{"compound": "Fe₄CoNi₇", "space_group": "P1̄, triclinic", "method": "r²SCAN", "density of states at the Fermi level [per eV per atom]": 0.61}
{"compound": "VF4", "space_group": "Pmna", "method": "r2SCAN+U+rVV10", "average vanadium spin moment with its induced spin polarisation included [Bohr magnetons]": 1}
{"compound": "Rb₂MgP₂Se₆", "space_group": "P2₁/c, monoclinic", "method": "r2SCAN+rVV10", "Bader volume averaged over Rb sites [Å^3]": 29.0, "Bader volume averaged over Mg sites [Å^3]": 6.2, "Bader volume averaged over P sites [Å^3]": 14.7, "Bader volume averaged over Se sites [Å^3]": 36.8}
{"compound": "HfFeBC", "space_group": "P4/nmm, tetragonal", "method": "r²SCAN", "shortest B–C bond length [angstrom]": 1.53, "shortest Fe–B bond length [angstrom]": 2.11, "shortest Hf–C bond length [angstrom]": 2.19}
{"compound": "CaMg₂Ga₂", "space_group": "C2/m, monoclinic", "method": "r²SCAN", "calcium 3d density of states at the Fermi energy per eV per calcium atom": 0.51, "gallium 4s density of states at the Fermi energy per eV per gallium atom": 0.050, "gallium 4p density of states at the Fermi energy per eV per gallium atom": 0.40}
{"compound": "Ni₂FeSe₄", "space_group": "C2/m, monoclinic", "method": "HSE06", "computed VBM–CBM gap [eV]": 0.00, "experiment": "band gap 0 eV (metallic, no gap)"}
{"compound": "CaAl2Br8", "space_group": "C2/m", "method": "r2SCAN+rVV10", "electron effective mass m* [m_e]": 0.47}
{"compound": "Co₃Ni", "space_group": "Pmm2, orthorhombic", "method": "r2SCAN + spin-orbit coupling", "magnetic anisotropy energy density [MJ/m³]": 0.56, "magnetic anisotropy ΔE [meV per magnetic atom]": 0.037, "anisotropy field [T]": 0.83, "hardness parameter κ": 0.50, "upper limit of the energy product [kJ/m³]": 564, "spin part of the magnetisation [T]": 1.68}
{"compound": "SrHgSn", "space_group": "P63mc", "method": "r²SCAN", "shortest Hg–Sn bond length [angstrom]": 2.92, "shortest Sr–Hg bond length [angstrom]": 3.32}
{"compound": "PtCu₂Au₆", "space_group": "C2/m, monoclinic", "method": "r²SCAN", "resistivity–mean free path product along the worst axis [×10⁻¹⁶ Ω m²]": 11.0}
{"compound": "Sr₆NiPd", "space_group": "P3̄1c, trigonal", "method": "r²SCAN", "nickel site moment [Bohr magnetons]": 0.18}
{"compound": "MgRhCu", "space_group": "Imma", "method": "r²SCAN", "ΔHf [eV per atom]": -0.23}